| formula | symmetry | case | method | remark | result | experiment |
|---|---|---|---|---|---|---|
| tetragonal O<sub>6</sub>Sr<sub>2</sub>TiZr | P4/mmm, No. 123 | under 4 GPa | GGA-PBEsol | - | cell length a 5.613 Å; c 4.004 Å; volumetric mass density 5.402 g cm⁻³; average nearest-neighbour interatomic distance 2.122 Å; shortest bond length from Sr to its first coordination sphere 2.806 Å; longest Sr bond length in the first coordination shell 2.820 Å | - |
| tetragonal BaHfO<sub>2</sub>S | P4/mmm, No. 123 | - | SevenNet-0 (machine-learned potential) | - | Hill shear modulus 70.77 GPa; E<sub>VRH</sub> 181.4 GPa; elastic constant C<sub>11</sub> 267.9 GPa; elastic constant C<sub>12</sub> 128.2 GPa; elastic constant C<sub>13</sub> 61.29 GPa; elastic constant C<sub>33</sub> 228.8 GPa | - |
| hexagonal Se<sub>4</sub>TaW | P-6m2, No. 187 | - | rev-vdW-DF2 | - | density of states N(E) averaged over approximately E<sub>F</sub> ± 0.2 eV 0.432 states/eV per atom | - |
| trigonal N<sub>3</sub>NbZr<sub>2</sub> | P-3m1, No. 164 | - | GGA-PBE | - | formation energy -1.5 eV per atom | - |
| rhombohedral Ge<sub>4</sub>PbSe<sub>3</sub>Te<sub>2</sub> | R3m, No. 160 | - | optB88-vdW | - | conduction-band effective mass 0.22 m_0 | - |
| trigonal Te | - | [1-100], [11-20] shear strain component = +1.5% | PBE+D3(BJ) | - | strain energy E<sub>s</sub> 0.480 meV/atom; shear stress 0.322 GPa | - |
| trigonal C<sub>3</sub>Si<sub>2</sub>Ta | P3m1, No. 156 | - | PET-OMat-S (machine-learned potential) | - | Hill shear modulus 107.9 GPa; E<sub>VRH</sub> 273.9 GPa; elastic constant C<sub>11</sub> 387.6 GPa; elastic constant C<sub>12</sub> 101.3 GPa; elastic constant C<sub>13</sub> 95.67 GPa; elastic constant C<sub>33</sub> 420.7 GPa | - |
| hexagonal C<sub>2</sub>SiTi | P6<sub>3</sub>mc, No. 186 | biaxially strained by -3% in the (0001) plane | GGA-PBEsol | - | minimum optical phonon frequency ω<sub>min</sub> at the Γ point (imaginary modes negative) 75.06 cm⁻¹ | - |
| orthorhombic GeO<sub>4</sub>Si | Cmmm, No. 65 | under 8 GPa | HSE06@PBE | - | calculated minimum direct energy gap 5.070 eV | - |
| hexagonal AsFeMn | P-62m, No. 189 | biaxially strained by -1.5% in the (10-10) plane | GGA-PBE | - | volume per atom 13 A^3/atom | unstrained AsFeMn (P-62m): volume = 13.38 Å³/atom (diffraction) |
| cubic CoPtSi | F-43m, No. 216 | - | DFT-LDA | doubtful: it includes the strain energy of another functional's geometry | formation energy -0.5 eV per atom | - |
| Cl<sub>2</sub>Co | - | two-dimensional (2D) nanosheet, +4% uniaxial strain along the shortest lattice vector | WC | - | magnetic moment 1.0 μB per atom | - |
| tetragonal HgSe<sub>2</sub>Sn | P4/mmm, No. 123 | under 1.5 GPa | MACE-MPA-0 (machine-learned potential) | - | volume per atom 25 A^3/atom | - |
| monoclinic C<sub>2</sub>N<sub>2</sub>NbTa<sub>7</sub> | Pm, No. 6 | biaxially strained by -2.4% in the (010) plane | r²SCAN | - | volume per atom 13 A^3/atom | - |
| L21 Co<sub>2</sub>CrSi | - | - | TPSS | - | density of states N(E) averaged over approximately E<sub>F</sub> ± 0.2 eV 0.507 states/eV per atom; average Fermi velocity 2.215 10⁵ m/s; spin polarization near the Fermi level 100 %; maximum local spin moment 2.064 μ_B | - |
| rhombohedral AlGa<sub>2</sub>N<sub>4</sub>Sc | R3m, No. 160 | biaxially strained by +0.8% in the (0001) plane | GGA-PBE | without LO-TO splitting | highest Γ-point phonon frequency 678 cm⁻¹ | - |
| Ga3Al2As2Sb3 | Imm2 | +5.4% shear strain between [001] and [010] | GGA-PBEsol | - | average nearest-neighbour interatomic distance 2.517 Å; shortest bond length from As to its first coordination sphere 2.441 Å; longest As bond length in the first coordination shell 2.516 Å | - |
| HfO<sub>2</sub>S<sub>3</sub>SeZr | - | two-dimensional (2D) nanosheet, +1% in-plane biaxial strain | GGA-PBEsol | doubtful | E<sub>vac</sub> − E<sub>CBM</sub> 4.3 eV | - |
| orthorhombic NbSbSe<sub>4</sub> | Cmmm, No. 65 | - | GGA-PBE | - | formation energy -0.3 eV per atom | - |
| Bi2MnAlO6 | I4/m | - | DFT-LDA | - | volumetric mass density 9.125 g cm⁻³; average nearest-neighbour interatomic distance 1.999 Å; cell length a 5.207 Å; c 7.998 Å; mean distance between the manganese site and the 6 closest atoms 1.965 Å | - |
| BiSb<sub>3</sub>Se<sub>6</sub> | - | two-dimensional (2D) nanosheet | PBE0@PBE | - | E<sub>vac</sub> − E<sub>CBM</sub> 4.6 eV | - |
| HfSnS4 | - | sheet | GGA-PBEsol | - | calculated E<sub>g</sub> 0.3 eV | - |
| MoTe<sub>2</sub> | - | two-dimensional (2D) nanosheet, uniaxial strain ε<sub>yy</sub> = +2%, y in-plane and ⊥ shortest lattice vector | GGA-PBE | - | strain energy E<sub>s</sub> 3.255 meV/atom; in-plane uniaxial stress (+ tensile, − compressive) 1.207 N/m | - |
| Pb2GeSn | R3m | - | r²SCAN | - | formation energy 0.2 eV per atom | - |